DFT results

BeSe2 (space group Pnnm)
functional: DFT-LDA
calculated band gap: 0.00 eV

C12H8AgN5O3 (space group C2)
functional: r2SCAN+D3(BJ)-ATM
calculated band gap: 1.94 eV

C8H26Al2N4 (space group P-1)
functional: revM06
calculated band gap: 6.66 eV

Ni2Pt2Co3Mo (space group P-4m2), P = 4 GPa
functional: HISS
calculated band gap: 0.00 eV

VTi2S4Te2 (space group P3m1)
functional: HSE06+D3(BJ)
calculated band gap: 0.00 eV

HgCdAgBSe4 (space group I-4), +1% uniaxial deformation along [100]
functional: HSE
calculated band gap: 0.92 eV

Ti2WRuN4 (space group P-6m2)
functional: HSE
calculated band gap: 0.00 eV

pyrite-type GeN2 (space group Pa-3), +1% (001) biaxial strain
functional: HSEsol
calculated band gap: 3.57 eV

Au2GaSn2 (space group Cmc21), +2.4% uniaxial strain along [010], other dimensions held
functional: HSE12s
calculated band gap: 0.00 eV

tetragonal YC2 (space group I4/mmm)
functional: HSE
calculated band gap: 0.00 eV
experiment: band gap = 0 eV (a metal, no gap)

C15 TaCo2 (space group Fd-3m)
functional: LDA (VWN)
calculated band gap: 0.00 eV

Ga5NPAs3 (space group P1), ordered, space group Cm, 42% unlike pairs
functional: r2SCAN0
calculated band gap: 1.49 eV